Computed values

- ScCr(BO₃)₂ [R-3]: r2SCAN, at 300 K with vibrations phonon-corrected volume V at 300 K from the r2SCAN meta-GGA 9.42 A^3/atom
- spinel MgGa2O4 [Fd-3m]: r2SCAN, at 300 K with vibrations phonon-corrected volume V at 300 K from the r2SCAN meta-GGA 10.47 A^3/atom
- ZrSn₃O₈ [Immm]: r2SCAN, at 300 K with vibrations phonon-corrected volume V at 300 K from the r2SCAN meta-GGA 12.40 A^3/atom
- PON [P4₁]: r2SCAN, at 300 K with vibrations phonon-corrected volume V at 300 K from the r2SCAN meta-GGA 12.41 A^3/atom
- MgIr₂O₄ [Fd-3m]: r2SCAN, at 300 K with vibrations phonon-corrected volume V at 300 K from the r2SCAN meta-GGA 11.70 A^3/atom
- ε-Cu₃Sn [Pmmn]: r2SCAN, at 300 K with vibrations phonon-corrected volume V at 300 K from the r2SCAN meta-GGA 14.29 A^3/atom [experimental value: volume 14.05 Å³/atom (diffraction)]
- Mg2GeO4 [I-42d]: r2SCAN, at 300 K with vibrations phonon-corrected volume V at 300 K from the r2SCAN meta-GGA 12.17 A^3/atom [experimental value: Mg2GeO4 (Fd-3m): volume 10.01 Å³/atom (diffraction)]
- LiBiSe₂ [R-3m]: r2SCAN+rVV10, at 300 K with vibrations phonon-corrected volume V at 300 K from the r2SCAN meta-GGA 24.49 A^3/atom
- Mn₂GaCr₃Se₈ [R-3m]: r2SCAN, at 300 K with vibrations phonon-corrected volume V at 300 K from the r2SCAN meta-GGA 21.97 A^3/atom
- EuFe₄P₁₂ [Im-3]: r2SCAN, at 300 K with vibrations phonon-corrected volume V at 300 K from the r2SCAN meta-GGA 14.04 A^3/atom
- CaPtSn₂O₆ [Cmmm]: r2SCAN, at 300 K with vibrations phonon-corrected volume V at 300 K from the r2SCAN meta-GGA 12.82 A^3/atom
- Ca₆ZrO₈ [Fm-3m]: r2SCAN, at 300 K with vibrations phonon-corrected volume V at 300 K from the r2SCAN meta-GGA 14.68 A^3/atom
- Mn₂TiO₆ [P4₂/mnm]: r2SCAN, at 300 K with vibrations phonon-corrected volume V at 300 K from the r2SCAN meta-GGA 9.68 A^3/atom
- Li6BeO4 [P63mc]: r2SCAN, at 300 K with vibrations phonon-corrected volume V at 300 K from the r2SCAN meta-GGA 7.81 A^3/atom
- Mg3IrO6 [R-3]: r2SCAN, at 300 K with vibrations phonon-corrected volume V at 300 K from the r2SCAN meta-GGA 10.97 A^3/atom
- hexagonal NbSi₂: r2SCAN, at 300 K with vibrations phonon-corrected volume V at 300 K from the r2SCAN meta-GGA 14.69 A^3/atom [experimental value: volume 14.60 Å³/atom (diffraction)]
- AlSbO₄ [Pbcn]: r2SCAN, at 300 K with vibrations phonon-corrected volume V at 300 K from the r2SCAN meta-GGA 10.00 A^3/atom
- ScAlO₃ [C2/m]: r2SCAN, at 300 K with vibrations phonon-corrected volume V at 300 K from the r2SCAN meta-GGA 11.33 A^3/atom [experimental value: ScAlO3 (Pnma): volume 9.30 Å³/atom (293 K, diffraction)]
- MnCu3 [Pm-3m]: r2SCAN, at 300 K with vibrations phonon-corrected volume V at 300 K from the r2SCAN meta-GGA 12.59 A^3/atom